First-principles data

[SCAN] orthorhombic ordered Sn0.5Ge0.5Se (#31), +1.6% biaxial strain in the (010) plane, other dimensions held: calculated smallest valence-to-conduction band gap at the same k-point = 1.006 eV
[DFT-PBE] hexagonal intermetallic ScOs2 (#194), +1.5% uniaxial strain along [1-100], other dimensions held: DOS within ~0.4 eV of E_F = 0.945 states/eV per atom
[PBE+U] orthorhombic intermetallic MgEu4Tl (#69): formation enthalpy = 0.0 eV per atom
[DFT-PBEsol] In2Ga4AlP7 (Imm2): directional harmonic mean hole mass ⟨1/m_h*⟩⁻¹ = 0.239 mₑ
[DFT-PBEsol] rhombohedral Al7Te10 (aluminum telluride) (#155), -1% biaxial strain in the (10-10) plane: average volume per atom = 31 A^3/atom
[HSE06@PBE] monoclinic InGa5N6 (indium gallium nitride) (#8), on the lattice of InAl5N6: calculated smallest valence-to-conduction band gap at the same k-point = 2.980 eV
[optB88-vdW] In2GaAlO6 (Cm): average volume per atom = 12 A^3/atom
[DFT-PBE] orthorhombic CsFeS2 (cesium iron sulfide) (#71), +1.5% biaxial strain in the (001) plane: largest atomic spin magnetic moment = 2.843 Bohr magnetons, total energy per atom referenced to zero strain = 1.878 meV per atom, mean in-plane normal stress in the tension-positive convention = 0.620 GPa
[DFT-PBE] SmAuSi (P4/nmm), on the lattice of SmRuSi: average nearest-neighbor distance ⟨d_NN⟩ = 2.728 Å, average distance from the Au site to its 4 nearest neighbors = 2.602 Å
[optB88-vdW] orthorhombic Cu6SbAsSe8 (#38), +0.75% biaxial strain in the (001) plane: DOS within ~0.4 eV of E_F = 0.499 states/eV per atom, total energy per atom referenced to zero strain = 0.503 meV per atom, mean in-plane normal stress in the tension-positive convention = 0.396 GPa
[PBE0@PBE] tetragonal Ta2O5 (tantalum oxide) (#139): calculated smallest valence-to-conduction band gap at the same k-point = 4.137 eV [experiment: Ta2O5 (Amm2): band gap 4.0 eV (powder, diffuse reflectance)]
[PET-OMat-S (machine-learned potential)] monoclinic MnPtS2 (manganese platinum sulfide) (#12): G_VRH = 19.97 GPa, VRH Young's modulus = 55.09 GPa, maximum phonon frequency at Γ (simulation cell) = 360.9 cm-1, Poisson's ratio ν_H in the Hill approximation = 0.379, longitudinal wave velocity of the polycrystalline aggregate = 3.774 km/s, transverse elastic wave velocity in the polycrystal = 1.665 km/s
[DFT-PBE] cubic Sn7C (tin carbide) (#215), -4.5% biaxial strain in the (001) plane, other dimensions held: lowest optical-branch frequency at the BZ center (negative for an imaginary mode) = 21.38 cm-1
[PET-MAD-S 1.6 (machine-learned potential)] tetragonal ordered SrZr0.5Ti0.5O3 (#99), at 6 GPa: average volume per atom = 13 A^3/atom
[DFT (LDA)] 24R-SiC (#160), +2.4% shear strain between [0001] and [1-100]: directional harmonic mean hole mass ⟨1/m_h*⟩⁻¹ = 0.629 mₑ, total energy per atom referenced to zero strain = 3.018 meV per atom, shearing stress = 3.934 GPa [experiment: unstrained SiC (6H, P63mc): hole mass 1 m_e]
[EAM (force field)] cubic Au (#225), -1.5% biaxial strain in the (001) plane: average volume per atom = 17 A^3/atom [experiment: unstrained Au (Fm-3m): volume 16.96 Å³/atom (diffraction)]
[DFT-PBE] tetragonal Ca2Sb (calcium antimonide) (#139): formation enthalpy = -0.9 eV per atom
[r2SCAN+rVV10] CoRu (R-3m), on the lattice of CoFe: magnetic moment = 0.6 μB/atom
[DFT-PBE] Be2Cr2Co (Pnnm): lattice parameter a = 7.677 Å, lattice parameter b = 10.49 Å, length of lattice vector c = 2.452 Å
[DFT-PBEsol] trigonal AlBNP (#156), -3% biaxial strain in the (0001) plane (remark: without LO-TO splitting): highest optical phonon frequency at Γ = 886 cm-1
[DFT-PBE] MoTe2 (molybdenum telluride), two-dimensional crystal, +0.5% biaxial strain in its plane: lowest optical-branch frequency at the BZ center (negative for an imaginary mode) = 113.9 cm-1
[PBE+U] rhombohedral LaMn2PbO6 (lanthanum manganese lead oxide) (#155): formation enthalpy = -2.3 eV per atom
[DFT-PBE] SnO, sheet: VBM depth below vacuum = 5.4 eV
[DFT-PBE] trigonal SnSi2 (tin silicide) (#156), -2.4% biaxial strain in the (0001) plane: strain along the (0001) plane normal = 1.173 %